Calculated properties

We ran HSE03 on perovskite Ti$_{3}$AlC (under biaxial strain of +1.2% in the (001) plane) and found that its calculated energy gap is 0.00 eV.
We ran PBEsol on Mg6HgSe3Te4 (R3m) and found that its average volume per atom is 30.4 Å³/atom.
When Sr2CdBi2 (Cmc21) is calculated with r2SCAN, the minimum optical phonon frequency ω$_{min}$ at the Γ point (imaginary modes negative) is 41.59 cm⁻¹.
When tetragonal ordered Sn$_{0.5}$Ge$_{0.5}$N (#122) is calculated with r2SCAN, the ρ is 6.310 g cm⁻³, the mean distance to the closest neighbouring atom is 2.038 angstrom, the length of lattice vector a is 5.510 angstrom, the unit cell dimension c is 7.604 angstrom and the mean Sn-site bond distance (CN = 4) is 2.554 angstrom.
We ran LDA on rhombohedral CaLaAsTe (#160) and found that its formation energy per atom is -1.57 eV atom⁻¹.
We ran HSE06 on orthorhombic Ta$_{6}$NiPt$_{3}$ (#38) (under biaxial strain of -0.75% in the (100) plane) and found that its electronic density of states near the Fermi level (within about 0.2 eV) is 0.595 states/eV per atom, its E$_{strained}$ − E$_{unstrained}$ is 2.579 meV per atom and its average in-plane normal stress (+ tensile, − compressive) is -3.116 GPa.
We ran PBEsol on AuMg2N (R3m) and found that its electronic density of states near the Fermi level (within about 0.2 eV) is 0.130 states/eV per atom.
When SrWO4 (P2/c) is calculated with PBEsol, the compression modulus is 87 GPa. Experiment gives SrWO4 (scheelite, I41/a) a bulk modulus of 63 GPa (powder, ADXRD in diamond-anvil cell).
We ran r2SCAN on trigonal CsMgSbBr$_{6}$ (#149) (remark: without LO-TO splitting) and found that its highest Γ-point phonon frequency is 245 cm⁻¹.
When SrCa3Ag (Pm-3m) is calculated with LDA, the calculated energy gap is 0.00 eV.
We ran N12 on hexagonal MoRh$_{2}$ (#194) and found that its formation energy per atom is -0.05 eV atom⁻¹.
We ran AK13 on monoclinic Sc$_{3}$RbCu$_{2}$O$_{6}$ (#12) and found that its median energy of optical excitations is 7.083 eV.
We ran PBEsol on monoclinic CsMgInBr$_{2}$Cl$_{4}$ (#5) and found that its ε$_{s}$ is 6.4.
We ran optB88-vdW on monoclinic BiSbTe$_{2}$I$_{2}$ (#6) (remark: without LO-TO splitting) and found that its highest Γ-point phonon frequency is 160 cm⁻¹.
When orthorhombic CdHg$_{4}$Se$_{3}$Te$_{2}$ (#44) (under biaxial strain of -0.8% in the (001) plane) is calculated with PBEsol, the average volume per atom is 30.8 Å³/atom.
We ran PET-OMat-S (machine-learned potential) on hexagonal Zr$_{3}$Ti$_{3}$Ge$_{2}$P (#189) and found that its compression modulus is 133 GPa.
We ran PBEsol+SOC on NiPtGe (F-43m) and found that its electronic density of states near the Fermi level (within about 0.2 eV) is 0.578 states/eV per atom.
When ZrZn (Pnma) is calculated with r2SCAN, the ρ is 6.978 g cm⁻³, the mean distance to the closest neighbouring atom is 2.767 angstrom, the length of lattice vector a is 5.981 angstrom, the b is 4.397 angstrom, the unit cell dimension c is 5.669 angstrom and the mean Zn-site bond distance (CN = 12) is 2.989 angstrom.
We ran PET-OMat-S (machine-learned potential) on tetragonal Mg$_{4}$AuSn (#97) and found that its compression modulus is 49 GPa.
When Mg3GeTe4 (I-42m) is calculated with WC, the average volume per atom is 34.2 Å³/atom.
When rhombohedral Hf$_{3}$PtS$_{7}$Te (#160) is calculated with LDA (remark: doubtful: it includes the strain energy of another functional's geometry), the formation energy per atom is -1.20 eV atom⁻¹.
We ran SOGGA on ZrSc7Sb4 (I-42m) and found that its electronic density of states near the Fermi level (within about 0.4 eV) is 0.839 states/eV per atom.
We ran HSE06 on Sc3Pt2Mg (P4/mmm) and found that its electronic density of states near the Fermi level (within about 0.2 eV) is 0.446 states/eV per atom.
When chalcostibite copper antimony disulfide (under uniaxial strain of +3.6% in the [100] direction) is calculated with PET-OMat-S (machine-learned potential), the E$_{strained}$ − E$_{unstrained}$ is 6.690 meV per atom and the uniaxial tensile stress (negative in compression) is 2.825 GPa.
We ran PBEsol on trigonal MoHgInF$_{6}$ (#149) (remark: without LO-TO splitting) and found that its highest Γ-point phonon frequency is 614 cm⁻¹.
When monoclinic Ga$_{2}$BNP$_{2}$ (#8) is calculated with HSE06, the calculated lowest direct bandgap is 1.391 eV and the hole eff. mass (directional harmonic avg.) is 0.292 m_0.
We ran PBEsol on In8PAs7 (R3m) and found that its average volume per atom is 27.8 Å³/atom.
We ran r2SCAN on tetragonal KAlGeO$_{4}$ (#82) and found that its m$_{e}$* is 0.48 m_0.
We ran r²SCAN+D3(BJ) on hexagonal gallium(II) sulfide (GaS) (#194) (initialized in the NiAs-type phase) and found that its formation energy per atom is -0.45 eV atom⁻¹. When GaS (hexagonal, P63/mmc) is measured, the formation enthalpy is -209.2 kJ/mol (298 K).
We ran LDA on rhombohedral VSn$_{2}$S$_{6}$ (#148) (remark: doubtful: it includes the strain energy of another functional's geometry) and found that its formation energy per atom is -0.60 eV atom⁻¹.
When tetragonal LaMoNAs (#129) is calculated with PBEsol, the average volume per atom is 17.4 Å³/atom.
We ran optB88-vdW on CdTl4Sb4Se (R3m) and found that its average volume per atom is 38.0 Å³/atom.